Calculated properties

| Compound | Space group | System | Method | Remark | Result | observed |
|---|---|---|---|---|---|---|
| cubic AgAl2Pd | Fm-3m | - | EAM (force field) | without LO-TO splitting | highest phonon wavenumber at q = 0 (without LO–TO splitting) 215 1/cm | - |
| tetragonal lead dioxide | I41/amd | biaxially strained by -1.5% in the (100) plane | PET-MAD-S 1.6 (machine-learned potential) | - | wavenumber of the lowest-lying optical phonon at the Brillouin zone centre (negative if imaginary) 91.29 1/cm | - |
| trigonal In3Rh2 | P-3m1 | at a pressure of 16 GPa | HSE06 | - | wavenumber of the lowest-lying optical phonon at the Brillouin zone centre (negative if imaginary) 123.6 1/cm | - |
| rhombohedral ordered Sn0.3Ge0.1Si0.6 | R3m | under +3.38% shear between [0001] and [11-20] | r2SCAN | without LO-TO splitting | highest phonon wavenumber at q = 0 (without LO–TO splitting) 464 1/cm | - |
| rhombohedral ordered AlSb0.75As0.25 | R-3m | - | LDA | - | electronic density of states near the Fermi level (within about 0.2 eV) 0.442 states/eV per atom | - |
| hexagonal strontium oxide | P63/mmc | using the BaO cell parameters | rigid-ion Morse (force field) | without LO-TO splitting | highest phonon wavenumber at q = 0 (without LO–TO splitting) 298 1/cm | unstrained SrO (Fm-3m): highest zone-centre phonon 224.2 cm⁻¹ (TO mode) |
| tetragonal BaBiBrO2 | I4mm | using the BaBiO2I cell parameters | PBEsol | without LO-TO splitting | highest phonon wavenumber at q = 0 (without LO–TO splitting) 394 1/cm | - |
| tetragonal ordered Sn0.3Si0.7 | I-4m2 | biaxially strained by -1% in the (001) plane | r2SCAN | - | wavenumber of the lowest-lying optical phonon at the Brillouin zone centre (negative if imaginary) 36.13 1/cm | - |
| monoclinic AuNaS3 | C2/c | - | LDA | - | directionally averaged hole effective mass (harmonic mean) 1.054 m_e | - |
| orthorhombic N4NbTiZr2 | Pmm2 | using the HfZr2TiN4 cell parameters | r2SCAN | - | electronic density of states near the Fermi level (within about 0.2 eV) 0.368 states/eV per atom | - |
| tetragonal CdFe2Y3 | P4/mmm | - | HSE06 | - | magnetic moment 0.93 Bohr magnetons per atom | - |
| tetragonal GaInScZr | P4mm | - | PBEsol | - | bulk elastic modulus 93 GPa | - |